BaCrSe3 (barium chromium selenide) [P21]; r2SCAN+rVV10; formation energy -1.37 eV/atom
CaU3Sb2Te3 [P63/mcm]; r2SCAN+rVV10; formation energy -0.96 eV/atom
intermetallic TaBe [Pm-3m]; GGA-PBE; formation energy 0.11 eV/atom
FeAlRh2O6 (iron aluminum rhodium oxide) [P-6m2]; PBE+U; formation energy -1.69 eV/atom
NaNi2O4 (sodium nickel oxide) [P21/m]; r2SCAN+U; formation energy -1.15 eV/atom
K2Au3Si2 (potassium gold silicide) [R-3m]; r²SCAN; formation energy -0.28 eV/atom
PrN (praseodymium nitride) [P63mc]; GGA-PBE; formation energy -1.20 eV/atom [experiment: PrN (Fm-3m): formation enthalpy = -321.3 kJ/mol, or -1.665 eV/atom (powder, 298 K, oxide melt solution calorimetry)]
intermetallic HfFe8Al4 [I4/mmm]; r²SCAN; formation energy -0.20 eV/atom
Cd3MnS4 (cadmium manganese sulfide) [P3m1]; r²SCAN; formation energy -0.88 eV/atom
NaMg3InS5 (sodium magnesium indium sulfide) [C2/m]; r²SCAN; formation energy -1.42 eV/atom
Cr2RuO6 (chromium ruthenium oxide) [Cmmm]; GGA-PBE; formation energy -1.59 eV/atom
RbVF6 [Fm-3m]; r²SCAN; formation energy -3.06 eV/atom
Rb2HfS3 (rubidium hafnium sulfide) [P63/mcm]; r2SCAN+rVV10; formation energy -1.68 eV/atom
intermetallic Pd5Sn3 [P63/mcm]; r²SCAN; formation energy -0.43 eV/atom
Rb2LiFeO4 (rubidium lithium iron oxide) [Cmc21]; r2SCAN+U; formation energy -1.60 eV/atom
CdI2-type TiBr2; HSE06+D3; formation energy -1.42 eV/atom [experiment: formation enthalpy = -405.4 kJ/mol, or -1.401 eV/atom (trigonal, 298 K)]